Calculated properties

Rb2Na2Se3S3 (space group Cm) / PET-MAD-S 1.6 (machine-learned potential) / volume: 28.5 Å³ per atom
CdS (space group P3m1), +3% biaxial strain in the (0001) plane, other dimensions held / PBEsol / hole mass (harmonic mean over directions): 0.295 m_e / energy relative to the unstrained cell: 17.00 meV/atom / mean in-plane stress, positive in tension: 3.735 GPa [measured: unstrained CdS (wurtzite, P63mc): hole mass 0.8 m_e]
AlGaNAs (space group Cm), Cm order with 56% unlike pairs / AM05 / density of states within about 0.4 eV of the Fermi level: 0.137 states/eV per atom
Ga2Al2P3As (space group Amm2) / GW (G0W0 from PBE) / calculated band gap: 1.99 eV
ferric oxide (space group R-3c) / rigid-ion Morse (force field) / volume: 9.5 Å³ per atom [measured: Fe2O3 (C2/c): volume 10.07 Å³/atom (293 K, diffraction)]
WGa3 (space group I4/mmm) / PW91 / density of states within about 0.2 eV of the Fermi level: 0.746 states/eV per atom / mean Fermi velocity: 3.434 10⁵ m/s
Na2HOI (space group Pnma) / SevenNet-l3i5 (machine-learned potential) (remark: without LO-TO splitting) / highest zone-center phonon frequency: 3689 cm⁻¹
BaSrHfZrO6 (space group P4/nmm), +1.5% shear strain between [001] and [110] / PBE0@PBE / calculated band gap: 5.92 eV
BaCaRuO4 (space group I4mm), -1% biaxial strain in the (001) plane / PBEsol / density of states within about 0.2 eV of the Fermi level: 0.476 states/eV per atom / energy relative to the unstrained cell: 3.033 meV/atom / mean in-plane stress, positive in tension: -3.672 GPa
Ta2Mo3C5 (space group P-6m2) / SevenNet-l3i5 (machine-learned potential) / lowest optical phonon at the zone centre (negative if imaginary): 70.66 cm⁻¹
TiSiC2 (space group P63mc) / PBE / formation energy: -0.10 eV per atom
Os2P2NCl (space group Pc) / LDA / calculated band gap: 0.20 eV
ordered NiGe0.5Si0.5 (space group Pmn21), -1.5% uniaxial strain along [100] / PBE / longest distance from Si to its first shell of neighbours: 2.438 Å / mean transverse strain: 0.683 %
westerveldite (iron arsenide), +2.4% biaxial strain in the (010) plane, other dimensions held / LDA (remark: doubtful: the smearing may have much effect on the result) / largest spin moment on one atom: 1.085 μB [measured: unstrained FeAs (MnP type, Pnma): ordered moment 0.5 μB (for Fe, double-helical spin order)]
Ca2ZrSnO6 (space group I4/m) / PBEsol0 / calculated smallest direct gap: 6.380 eV
CsKRuF6 (space group F-43m) / LDA / volume: 16.4 Å³ per atom